rev-vdW-DF2 predicts that La2Pd3Zn6 in P31m, #157 has a density of states within about 0.4 eV of the Fermi energy of 0.498 states/eV per atom.
r2SCAN gives a Pt(Pd) center in Ti6PdIn in Pm-3, #200 (1-in-4 replacement) a density of states within about 0.4 eV of the Fermi energy of 1.171 states/eV per atom.
PBEsol gives a neutral V(Ga) center (next to 1 Hf and 8 Ti) in ordered Hf0.5Ti1.5Ga in Pmc21, #26 (cell size N_atoms = 24) a density of states within about 0.4 eV of the Fermi energy of 1.233 states/eV per atom.
r2SCAN gives a Ge(As) center (5-fold site) in ordered BaAg2Sb0.5As1.5 in C222, #21 (1-in-9 replacement) a density of states within about 0.4 eV of the Fermi energy of 0.322 states/eV per atom.
r2SCAN gives Cd substituting for Ag in MoPd9Ag2 in P4/mmm (1 in 4) a density of states within about 0.4 eV of the Fermi energy of 0.888 states/eV per atom.
PBEsol gives P substituting for C (site 1 of 8) in NbSi3C4 in Pm (1 in 16) a density of states within about 0.4 eV of the Fermi energy of 0.209 states/eV per atom.
BEEF-vdW predicts that an Ag(Zn) center in TiAuZnGa in Pmmm, #47 (1-in-8 replacement) has a density of states within about 0.4 eV of the Fermi energy of 0.661 states/eV per atom.
HISS predicts that a Ta(Mn) center (next to 7 Al and 5 Mn) in γ2-Mn5Al8 (1-in-10 replacement) has a density of states within about 0.4 eV of the Fermi energy of 0.342 states/eV per atom, a spin polarization ratio near the Fermi energy of -12.52 %, a total magnetic moment per cell of 30.44 Bohr magnetons and a maximum site-projected spin moment of 3.941 Bohr magnetons.
HSE06 predicts that a neutral V(Cu) center (site 1 of 3) in PtPd4Cu3 in Pmma, #51 (cell size N_atoms = 32) has a density of states within about 0.4 eV of the Fermi energy of 0.506 states/eV per atom.
SOGGA predicts that a neutral Ca(Zn) center in Ca2Pt4ZnSi3 in P-4m2, #115 (cell size N_atoms = 40) has a density of states within about 0.4 eV of the Fermi energy of 0.508 states/eV per atom.
HISS gives a Ru(V) center in A15 V3Pd (1-in-24 replacement) (remark: doubtful: the cell isn't fully relaxed) a density of states within about 0.4 eV of the Fermi energy of 0.612 states/eV per atom.
r2SCAN gives Ba5Mg4In4 in P-1, #2 a density of states within about 0.4 eV of the Fermi energy of 0.770 states/eV per atom.
r2SCAN+rVV10 gives a Ni(Au) center in MgYAu2 in Fm-3m, #225 (1-in-16 replacement) a density of states within about 0.4 eV of the Fermi energy of 0.504 states/eV per atom.
TM predicts that Zn5Pb3Si4 in P-43m has a density of states within about 0.4 eV of the Fermi energy of 0.355 states/eV per atom.
r2SCAN predicts that Cu2O3 in Cmmm, #65 has a density of states within about 0.4 eV of the Fermi energy of 0.345 states/eV per atom, a spin polarization ratio near the Fermi energy of -17.20 % and a maximum site-projected spin moment of 0.709 Bohr magnetons.
LDA predicts that Pb3Si3C4Ge2 in Cm, #8 has a density of states within about 0.4 eV of the Fermi energy of 0.254 states/eV per atom.
mBEEF predicts that a neutral Vac(V) center in ZrV4W in F-43m, #216 (cell size N_atoms = 24) has a density of states within about 0.4 eV of the Fermi energy of 1.165 states/eV per atom.
HSE06 predicts that a Br(S) center in Sc4NS in C2/m, #12 (1-in-6 replacement) has a density of states within about 0.4 eV of the Fermi energy of 0.460 states/eV per atom.
HISS gives a neutral Bi(i) center in PtPd3Bi8 in R-3, #148 (cell size N_atoms = 24) (remark: doubtful: the cells may differ in a second way, such as a distortion that only some of them made, so their differences needn't come from the stated change) a density of states within about 0.4 eV of the Fermi energy of 0.393 states/eV per atom.
PBEsol predicts that a neutral V(Y) center (next to 1 C, 1 N and 4 O) in Y4CNO2 in I4/mmm, #139 (cell size N_atoms = 32) has a density of states within about 0.4 eV of the Fermi energy of 0.128 states/eV per atom.
r2SCAN+SOC predicts that a neutral V(Te) center (site 1 of 2) in Sc6PTe3Se2 in C2/m, #12 (cell size N_atoms = 36) has a density of states within about 0.4 eV of the Fermi energy of 0.497 states/eV per atom.
LDA predicts that a neutral V(B) center in Zr2BTe in P63/mmc, #194 (cell size N_atoms = 32) has a density of states within about 0.4 eV of the Fermi energy of 0.454 states/eV per atom.
Experiment gives YVO3 (Pnma) an ordered moment of 1.6 μB (distorted perovskite, below 71 K, for V, neutron scattering). r2SCAN gives YVO3 in Pnma, #62 a density of states within about 0.4 eV of the Fermi energy of 0.206 states/eV per atom, a spin polarization ratio near the Fermi energy of 100 % and a maximum site-projected spin moment of 1.617 Bohr magnetons.
rev-vdW-DF2 gives a neutral V(Ag) center (site 3 of 3) in La4Pd2Ag5 in P-1, #2 (cell size N_atoms = 33) a density of states within about 0.4 eV of the Fermi energy of 0.697 states/eV per atom.